Simulation summary

SevenNet-0 (machine-learned potential) predicts that Pt4RuIrNi2Si8 in Cm has an atomic volume of 14.3 Å³/atom.
PBE predicts that CoAu3 in Pm-3m (remark: not the ground state) has an atomic volume of 16.6 Å³/atom.
PBEsol gives tetragonal RuNiGaAl in P4mm, no. 99 an atomic volume of 12.7 Å³/atom.
PET-OMat-S (machine-learned potential) predicts that hexagonal Fe6PbBi in P-6m2, no. 187 has an atomic volume of 15.5 Å³/atom.
LDA predicts that trigonal PbSiGe2 in P3m1, no. 156 has an atomic volume of 24.7 Å³/atom.
PBE predicts that CePdBi in F-43m has an atomic volume of 27.0 Å³/atom.
PET-OMat-S (machine-learned potential) predicts that RuCuAl4 in R-3m has an atomic volume of 16.6 Å³/atom.
MACE-MPA-0 (machine-learned potential) predicts that trigonal IrRh2Al3 in P-3m1, no. 164 has an atomic volume of 13.6 Å³/atom.
PET-OMAD-S (machine-learned potential) predicts that rhombohedral Li3Ga2 in R-3m, no. 166 has an atomic volume of 14.7 Å³/atom. As measured, Li3Ga2 (R-3m) has a volume of 15.30 Å³/atom (diffraction).
PET-MAD-S 1.6 (machine-learned potential) gives rhombohedral LiNbS3 in R3c, no. 161 an atomic volume of 19.4 Å³/atom.
LDA predicts that rhombohedral InAlSb2 in R3m, no. 160 has an atomic volume of 31.1 Å³/atom.
PBEsol gives trigonal CrFeSb2 in P-3m1, no. 164 an atomic volume of 17.8 Å³/atom.